Compound  Space group  Theory  Volume [Å³ per atom]  lab value
lithium vanadium disulfide  C2/m  r2SCAN  15.8  LiVS2 (P-3m1): volume = 15.19 Å³/atom (diffraction)